First-principles data

Formula & Symmetry & Case & Functional & Remark & Result & experiment \\
\hline
Ta2TiNb3Mo10 & Amm2 & - & r2SCAN & - & theoretical band gap 0.00 eV & - \\
Ba2CdAsBi & Cmc21 & - & r2SCAN & - & volume 36.4 Å^3/atom & - \\
(101) ThCr2Si2-type LaCo2P2 surface & - & 3.5 Å thick & PBEsol & - & electronic density of states near the Fermi level (within about 0.2 eV) 0.939 states/eV per atom; spin polarization near the Fermi level -36.52 %; largest atomic spin magnetic moment 0.290 μ_B & - \\
K7NbAs4 & Pmn21 & neutral K vacancy (9-fold site), 24-atom cell, from the pure elements & PBEsol & - & E_form 1.01 eV & - \\
δ-LiAlO2 & - & substitutional cadmium on the aluminum site, site fraction 1/10 & mBJ & - & total magnetic moment per cell 1 μ_B; largest atomic spin magnetic moment 0.297 μ_B & - \\
WAlO4 & Cmmm & substitutional boron on the oxygen site (next to 1 Al and 2 W), 6.25% B doping & MN12-L & - & electronic density of states near the Fermi level (within about 0.4 eV) 0.130 states/eV per atom & - \\
Ti6Cr2C3N5 & P1 & substitutional fluorine on the nitrogen site (site 4 of 5), site fraction 1/10 & HSE06 & doubtful: it includes the strain energy of another functional's geometry & ΔE_sub -0.17 eV & - \\
(100) Li2Ba2ThS5 surface & C2/m & 12.0 Å thick & HSE06 & - & theoretical band gap 2.89 eV & - \\
(100) PbSn4S5 surface & I4 & 18.3 Å thick & HISS & doubtful: the cells may differ in a second way, such as a distortion that only some of them made, so their differences needn't come from the stated change & theoretical band gap 1.62 eV & - \\
(10-10) Li3CeBi2 surface & P-3m1 & 12.1 Å thick & r2SCAN & - & E_vac − E_VBM 3.88 eV & - \\
ordered BaAg2Ga1.5Al0.5 & C222 & neutral silver vacancy (site 1 of 3), cell size N_atoms = 30 & r2SCAN & - & mean radial displacement of the defect's first coordination shell (positive outward) -0.045 angstrom; maximum displacement of a host atom from its unrelaxed position 0.316 angstrom & - \\
FeGaAl & I4mm & neutral antisite aluminum on the iron sublattice, 27-atom supercell, elemental reference states & r2SCAN+rVV10 & doubtful: the cell, or its vacuum, may be too small for this result & E_form 1.40 eV & - \\
Hf4Pt3Au & Pm & substitutional mercury on the gold site, site fraction 1/4 & PET-OMat-S (machine-learned potential) & - & ΔE_sub 1.31 eV & - \\
(110) SrZrPd2 surface & P4/mmm & 9.6 Å thick & r2SCAN+SOC & - & electronic density of states near the Fermi level (within about 0.2 eV) 0.687 states/eV per atom & - \\
SnTiO3 & P-1 & substitutional vanadium on the titanium site, site fraction 1/6 & HSE06 & - & theoretical maximum bandgap in the neighbourhood of the Fermi energy 1.348 eV; theoretical occupied-unoccupied gap 1.348 eV; total magnetic moment per cell 1 μ_B; largest atomic spin magnetic moment 0.826 μ_B & undoped SnTiO3 (R-3): band gap = 1.82 eV (powder, diffuse reflectance) \\
Cs2Rb2OBr2 & I4/mmm & substitutional sulfur on the oxygen site, site fraction 1/5 & r2SCAN & - & ΔE_sub 0.76 eV & - \\